Calculated properties

Compound & Symmetry & Method & Δn & RI & measured \\
\hline
Li2Si6O13 & Ccc2 & r²SCAN, of the electrons alone, at long wavelengths & 0.011 & 1.529 & - \\
Mg$_{7}$H$_{12}$F$_{2}$ & C2/m, no. 12 & HSE06, of the electrons alone, at long wavelengths & 0.050 & 1.790 & - \\
TiO(C$_{2}$O$_{4}$) & Imm2, no. 44 & r²SCAN, of the electrons alone & 0.565 & 1.811 & - \\
CsBaI$_{3}$ & P4/nmm, no. 129 & r²SCAN, of the electrons alone & 0.003 & 1.867 & - \\
petedunnite (CaZnSi2O6) & C2/c & r²SCAN, of the electrons alone, at long wavelengths & 0.039 & 1.752 & refractive index = 1.72 (powder, at 589 nm, middle principal value, optical microscopy) \\
RuOsGe$_{3}$ & Pnc2, no. 30 & r²SCAN, of the electrons alone, at long wavelengths & 0.202 & 4.646 & - \\
K$_{2}$SeS$_{4}$ & C2/m, no. 12 & r²SCAN, of the electrons alone, at long wavelengths & 1.018 & 2.519 & - \\
ZnAl$_{2}$SiP$_{4}$ & P$\bar{4}$2m, no. 111 & r²SCAN, of the electrons alone, at long wavelengths & 0.040 & 2.875 & - \\
ordered Cd$_{0.5}$Zn$_{0.5}$SiAs$_{2}$ & I$\bar{4}$, no. 82 & r²SCAN, of the electrons alone, at long wavelengths & 0.015 & 3.350 & - \\
Na$_{3}$Cu$_{3}$P$_{2}$ & P$\bar{3}$m1, no. 164 & r²SCAN, of the electrons alone, at long wavelengths & 0.962 & 2.878 & - \\
PbGeS3 & Cc & r²SCAN, of the electrons alone, at long wavelengths & 0.264 & 2.493 & - \\
ZnBe$_{2}$Cl$_{6}$ & Ibam, no. 72 & r²SCAN, of the electrons alone, at long wavelengths & 0.114 & 1.631 & - \\
zirconium trichloride & C2/m, no. 12 & r²SCAN, of the electrons alone, at long wavelengths & 0.574 & 2.093 & - \\
gamma-Na2BeF4 & Pnma & r²SCAN, of the electrons alone, at long wavelengths & 0.005 & 1.323 & - \\
Zn(ClO4)2 & P21/c & r²SCAN, of the electrons alone, at long wavelengths & 0.024 & 1.598 & - \\
thallium bismuth telluride & R$\bar{3}$m, no. 166 & r²SCAN, of the electrons alone & 0.276 & 4.827 & - \\